Compound & Symmetry & Functional & Volume [Å³/atom] & experiment \\
\hline
rhombohedral SrHgO$_2$ & R$\bar{3}$m & r²SCAN+U & 20.2 & SrHgO2 (P3221): volume = 20.14 Å³/atom (diffraction) \\
rhombohedral LaVI$_6$ & R3 & r²SCAN+rVV10 & 40.5 & - \\
trigonal Ag$_5$In$_2$O$_6$ & P$\bar{3}$1m & r²SCAN & 14.1 & - \\
cubic Mg$_2$Pb & Fm$\bar{3}$m & GGA-PBE & 27.6 & volume = 26.62 Å³/atom (diffraction) \\